Calculated properties

Task: estimate the DD-r2SCANH with spin-orbit coupling result for orthorhombic lanthanum scandate.
Answer: calculated band gap 6.64 eV
Experimentally, it has a band gap of 6.0 eV (onset of optical conductivity).

Task: estimate the DFT (r2SCAN) result for trigonal TaCo₃Ga₂ (P3̄m1).
Answer: net moment 0.34 μB per atom

Q: What does Boltzmann equation in PET-MAD, on a structure that the potential relaxed and DFT didn't give for aragonite-type lanthanum borate (temperature: 300)?
A: The mean lattice thermal conductivity at 300 K by the Boltzmann equation in a learned potential is 3.32 W/(m K), the lattice thermal conductivity in its best direction at 300 K by the Boltzmann equation in a learned potential is 3.60 W/(m K), the lattice thermal conductivity in its worst direction at 300 K by the Boltzmann equation in a learned potential is 3.05 W/(m K), the ratio of the best direction's lattice thermal conductivity to the worst's at 300 K by the Boltzmann equation in a learned potential is 1.18, the mean lattice thermal conductivity with one isotope of each element at 300 K by the Boltzmann equation in a learned potential is 3.58 W/(m K) and the mean width of the phonons, as a share of their frequency, at 300 K by the Boltzmann equation in a learned potential is 2.51 %.

Q: What does Boltzmann equation in r2SCAN give for trigonal ordered Mg₀.₁₂₅Cd₀.₈₇₅O (P3m1)?
A: The ratio of the best direction's lattice thermal conductivity to the worst's at 300 K by the Boltzmann equation in r2SCAN is 1.39, the lattice thermal conductivity in its worst direction at 300 K by the Boltzmann equation in r2SCAN is 5.71 W/(m K), the mean width of the phonons, as a share of their frequency, at 300 K by the Boltzmann equation in r2SCAN is 1.51 % and the mean lattice thermal conductivity at 300 K by the Boltzmann equation in r2SCAN is 6.45 W/(m K).